| compound | space group | system | measured | theory | remark | result |
|---|---|---|---|---|---|---|
| PtNiCu2 | Cm | (010) surface, 6.6 Å film | - | BLYP | doubtful: it includes the strain energy of another functional's geometry | surface energy σ 1.51 J m-2 |
| TiPtSe2Te2 | P3m1 | Bi substituting for Te (site 2 of 4), 25% Bi | - | SCAN | - | density of states within about 0.4 eV of the Fermi energy 0.405 states/eV per atom |
| Cs2Se3 | Cmc21 | (100) surface, 4.1 Å film | - | DFT (PBEsol) | - | VBM depth below vacuum 4.42 eV |
| Ga2PSb | P3m1 | - | - | PET-OMat-S (machine-learned potential) | - | cell volume per atom 25.4 Å³/atom |
| GeBiSbTe4 | R3m, No. 160 | 2D sheet, 1L | - | rev-vdW-DF2 | - | cleavage energy 0.35 J m-2 |
| (010)-oriented MoSi$_{2}$C$_{3}$ surface | Imm2 | 4.8 Å film | - | DFT (PBE) | - | density of states within about 0.2 eV of the Fermi energy 0.152 states/eV per atom |
| Al$_{7}$InSb$_{7}$As | Cm | - | - | PET-OMAD-S (machine-learned potential) | - | E$_{form}$ -0.14 eV/atom |
| rock-salt SrS | Fm-3m | (110) surface, 6.4 Å film | bulk SrS (Fm-3m): band gap = 4.32 eV (an indirect gap, at an unstated temperature) | PBE0@PBE | - | calculated energy band gap 3.02 eV |
| NaCo5O3F5 | Cm, No. 8 | neutral hydrogen interstitial (H(i)), 28-atom supercell | - | DFT (PBE) | not the ground state | cell spin magnetic moment 29 μ_B; largest local magnetic moment (spin contribution) 2.447 μ_B |
| ordered AlAs$_{0.5}$Sb$_{0.5}$ | R3m | - | - | PET-OMat-S (machine-learned potential) | - | lowest optical-branch frequency at the BZ center (negative for an imaginary mode) 58.85 cm⁻¹ |
| TaWMo | Fmm2 | (010) surface, 4.6 Å film | - | DFT-LDA | - | density of states within about 0.2 eV of the Fermi energy 1.146 states/eV per atom |
| (001)-oriented ordered Ta$_{0.2}$Nb$_{0.8}$N surface | I4/m | 4.3 Å film | - | DFT (PBEsol) | - | surface energy σ 1.34 J m-2 |
| NiAs-type PtBi | P63/mmc | neutral Pt vacancy, 32-atom cell, Pt-rich | - | DFT-LDA | - | E$_{f}$ 0.66 eV |
| CoNiCu | I4mm | - | - | r2SCAN meta-GGA | - | density of states within about 0.2 eV of the Fermi energy 0.679 states/eV per atom; mean magnitude of the group velocity on the Fermi surface 3.940 10⁵ m/s; DOS spin polarization near E$_{F}$ -61.16 %; largest local magnetic moment (spin contribution) 1.960 μ_B |
| (11$\bar{2}$0)-oriented CoCu$_{2}$ surface | P$\bar{3}$m1 | 5.0 Å film | - | MACE-MPA-0 (machine-learned potential) | - | surface energy σ 1.82 J m-2 |
| TiWPd$_{2}$Si$_{4}$ | P4/mmm | Cd substitutional on Pd ($\mathrm{Cd_{Pd}}$) (14-fold site), 1 in 8 | - | PET-OMAD-S (machine-learned potential) | - | substitution energy 2.02 eV |
| (001)-oriented orthorhombic SrCuO$_{2}$ surface | - | 4.0 Å film | - | DFT (PBE) | - | surface energy σ 0.77 J m-2 |
| ordered InTe$_{0.5}$Se$_{0.5}$ | Cm | ultrathin sheet, 2 layers | - | DFT-LDA | - | VBM depth below vacuum 5.51 eV |
| molybdenum diselenide | - | Fe substitutional on Mo ($\mathrm{Fe_{Mo}}$) in a sheet, 25% Fe | - | DFT (PBE) | - | VBM depth below vacuum 4.68 eV |
| (001)-oriented diamond cubic silicon surface | - | 9.5 Å film, hydrogen-capped | - | DFT (PBEsol) | - | CBM depth below vacuum 3.88 eV |
| (111)-oriented L12 TiCo$_{3}$ surface | Pm$\bar{3}$m | 4.1 Å film | - | DFT (PBE) | doubtful | density of states within about 0.2 eV of the Fermi energy 1.214 states/eV per atom; DOS spin polarization near E$_{F}$ -49.84 %; largest local magnetic moment (spin contribution) 1.235 μ_B |
| RuSn$_{2}$ | I4/mcm | - | - | DFT (PBEsol) | - | density of states within about 0.2 eV of the Fermi energy 0.661 states/eV per atom |
| (11$\bar{2}$0)-oriented Ga$_{2}$AlP$_{2}$As surface | P3m1 | 7.9 Å film | - | DFT-LDA | - | calculated energy band gap 1.15 eV |
| Si$_{4}$GeC$_{3}$ | P$\bar{4}$3m | - | - | DFT (PBEsol) | - | cell volume per atom 12.8 Å³/atom |
| Li$_{2}$CSe$_{3}$ | P6$_{3}$/mcm | - | - | DFT (PBE) | - | lattice constant a 6.169 Å; lattice parameter c 6.987 Å |
| (110)-oriented zinc blende gadolinium monoxide surface | - | 7.6 Å film | - | r2SCAN meta-GGA | not the ground state | VBM depth below vacuum 3.15 eV |
| Na$_{2}$LaLuS$_{4}$ | C2/m | - | - | DFT (PBE) | - | cell volume per atom 24.0 Å³/atom |
| HfZr$_{2}$CN$_{2}$ | Cmcm | - | - | DFT (PBE) | - | ρ$_{calc}$ 9.029 g cm⁻³; mean distance to the closest neighbouring atom 2.287 Å; lattice constant a 4.610 Å; b lattice parameter 13.88 Å; lattice parameter c 4.608 Å; average distance between Zr and its 6 nearest neighbours 2.315 Å |
| TaTi | Pm-3m | - | - | r2SCAN meta-GGA | - | density of states within about 0.4 eV of the Fermi energy 1.746 states/eV per atom; mixing energy relative to Ta and Ti in the Im$\bar{3}$m structure 66.76 meV per atom |
| rhombohedral graphite (carbon) | - | neutral H at an interstitial site ($\mathrm{H_{i}}$), under -0.75% of biaxial strain in the (0001) plane, 32-atom cell | - | rev-vdW-DF2 | doubtful | cell spin magnetic moment 0.407 μ_B; largest local magnetic moment (spin contribution) 0.031 μ_B |
| In$_{2}$AlP$_{2}$Sb | P3m1 | Te substitutional on P ($\mathrm{Te_{P}}$) (next to 1 Al and 3 In), 1 in 8 | - | DFT (PBEsol) | - | density of states within about 0.4 eV of the Fermi energy 0.179 states/eV per atom |
| scandium aluminate | R3 | Mn substitutional on Sc ($\mathrm{Mn_{Sc}}$) (site 2 of 2), 1 in 8 | - | WC | doubtful: it includes the strain energy of another functional's geometry | substitution energy 5.12 eV |